First-principles data

Task: estimate the rev-vdW-DF2 result for TiHgCu2S4 (I-42m, no. 121) (remark: doubtful: it includes the strain energy of another functional's geometry).
Answer: E_f -0.67 eV per atom

Q: What does DFT-r2SCAN give for Ti2WGe3 (Amm2, no. 38)?
A: The E_f is -0.18 eV per atom.

Task: estimate the DFT-r2SCAN result for LiYO2 (P63/mmc, no. 194).
Answer: electron band mass 0.53 m₀

Task: estimate the DFT-PBEsol result for RbNaCu2H4 (F-43m).
Answer: E_f -0.06 eV per atom

Task: estimate the N12 result for Tl5CoFe4 (P4/mmm, no. 123).
Answer: DOS within ~0.2 eV of E_F 1.232 states/eV per atom, spin polarization around the Fermi energy -68.30 % and largest local spin magnetic moment μ_spin 2.308 μ_B

Task: estimate the SevenNet-0 (machine-learned potential) result for SnZr2SrBa2O9 (P-3m1, no. 164) (remark: without LO-TO splitting).
Answer: ω_max(Γ) 768 cm^-1

Task: estimate the r²SCAN+rVV10 result for ReMoTe4 (P-6m2, no. 187) (under 4 GPa).
Answer: DOS within ~0.2 eV of E_F 0.564 states/eV per atom

Task: estimate the DFT-PBEsol result for Cu3PSe4 (copper selenophosphate) (Pmn21, no. 31) ((001) biaxial strain, ε_∥ = -3%, ε_⊥ = 0).
Answer: calculated energy gap 0.22 eV
When unstrained Cu3PSe4 (Pmn21) is measured, the band gap is 1.35 eV (optical band gap).

Task: estimate the DFT-PBEsol result for La6Co2Ni (P-31m).
Answer: bulk modulus 23 GPa

Q: What does DFT-r2SCAN give for MgZn4STe4 (I-4m2) (+4.5% uniaxial strain along [110])?
A: The direction-averaged hole mass m_h (harmonic mean) is 0.298 m₀, the ΔE vs. the undeformed cell is 7.484 meV/atom and the tension-positive uniaxial stress is 2.061 GPa.

Q: What does DFT-PBEsol give for ordered W0.8Mo0.2N (P-6m2, no. 187) (ε_biax = -1.5% in the (11-20) plane)?
A: The average volume per atom is 9.9 Å³ per atom.

Task: estimate the SCAN result for TiVNbN3 (P3m1).
Answer: E_f -1.43 eV per atom

Task: estimate the DFT (LDA) result for Ni2Pt5Co2Fe (P2/m, no. 10) (remark: doubtful: it includes the strain energy of another functional's geometry).
Answer: E_f -0.08 eV per atom

Task: estimate the mBEEF result for Ta2MnS2Se4 (P3m1) (remark: doubtful: the cells may be in different spin or electronic states, so their differences needn't come from the stated change).
Answer: DOS within ~0.2 eV of E_F 0.304 states/eV per atom and spin polarization around the Fermi energy -11.10 %

Task: estimate the DFT-HSE06 result for AuAgCa2As2 (P-6m2, no. 187).
Answer: DOS within ~0.2 eV of E_F 0.014 states/eV per atom

Q: What does SevenNet-0 (machine-learned potential) give for Ir2FeGe (Fm-3m, no. 225)?
A: The average volume per atom is 14.1 Å³ per atom.

Q: What does DFT-PBEsol give for Ni3Pt3GeSi2 (I-4m2, no. 119) (under 6 GPa)?
A: The reflectivity at 589 nm is 59.79 %, the optical constant n at 589 nm is 2.291, the absorption index k at 589 nm is 3.458, the optical constant n at 193 nm is 1.655 and the absorption index k at 193 nm is 1.705.

Q: What does PET-OMAD-S (machine-learned potential) give for V2TiHfGe2 (Cmmm, no. 65)?
A: The E_f is -0.63 eV per atom.

Task: estimate the DFT-PBEsol result for AlFeNaH6 (P312, no. 149) (ε_biax = -0.75% in the (0001) plane).
Answer: average volume per atom 8.8 Å³ per atom

Q: What does vdW-DF2 give for Li3FrS2 (P-3m1, no. 164)?
A: The Debye temperature from elastic constants is 137.9 K.

Task: estimate the DFT (LDA) result for Cd2PbSe2Te (Immm, no. 71) (remark: doubtful: it includes the strain energy of another functional's geometry).
Answer: E_f -0.38 eV per atom

Task: estimate the DFT-r2SCAN result for AlCd2AgTe4 (I-42m, no. 121).
Answer: elastic stiffness coefficient c33 55.81 GPa, elastic stiffness coefficient c44 21.81 GPa, Hill-averaged Poisson ratio 0.340, longitudinal sound speed in the polycrystalline material 3.433 km s⁻¹, aggregate shear-wave velocity V_S 1.692 km s⁻¹ and Debye temperature from elastic constants 176.7 K

Task: estimate the DFT-PBEsol result for Pd9FeTi2 (P4/mmm, no. 123).
Answer: aggregate shear-wave velocity V_S 2.921 km s⁻¹ and Debye temperature from elastic constants 400.1 K

Q: What does r²SCAN+rVV10 give for ordered HgTe0.375Se0.625 (Cm, no. 8)?
A: The polycrystalline shear modulus in the Voigt-Reuss-Hill approximation is 8.17 GPa, the Young's modulus (Voigt–Reuss–Hill average) is 21.65 GPa and the Hill-averaged Poisson ratio is 0.325.

Task: estimate the OFR2 result for Pt3Sc2Mg2 (R-3m, no. 166).
Answer: calculated energy gap 0.00 eV

Task: estimate the HSE06+BSE result for YF3 (Pmmn).
Answer: electron–hole binding energy of the lowest direct excitonic state 1.313 eV, lowest bright exciton energy 8.032 eV and n at 589 nm including e–h interaction 1.716
As measured, YF3 (Pnma) has a refractive index of 1.46 (at 2500 nm).

Task: estimate the DD-r²SCANH result for PdCsO6Br (P312, no. 149).
Answer: calculated minimum direct band gap 3.876 eV

Q: What does DFT-r2SCAN give for SnNi2Sr2Si3 (Cm, no. 8) (uniaxial strain ε = +1.5% along [100])?
A: The average volume per atom is 19.9 Å³ per atom.

Q: What does PBE0@PBE give for hexagonal Li3Sb (P63/mmc) (+3.6% biaxial strain in the (0001) plane, other dimensions held)?
A: The calculated minimum direct band gap is 2.983 eV.
Measurements on Li3Sb (Fm-3m) find a smallest direct gap of 3.1 eV (film, optical).

Task: estimate the PET-OMat-S (machine-learned potential) result for ZnCd2SSe2 (Cmc21, no. 36) (uniaxial strain ε = +2.4% along [100]).
Answer: ΔE vs. the undeformed cell 2.386 meV/atom and tension-positive uniaxial stress 1.214 GPa

Task: estimate the DFT-HSE06 result for Hf2NbAl (Cmcm) (-3% uniaxial strain along [001], other dimensions held).
Answer: calculated energy gap 0.00 eV

Q: What does HSEsol give for Mg5CaSe6 (C2/m, no. 12) (ε_biax = +0.8% in the (100) plane)?
A: The calculated minimum direct band gap is 3.179 eV.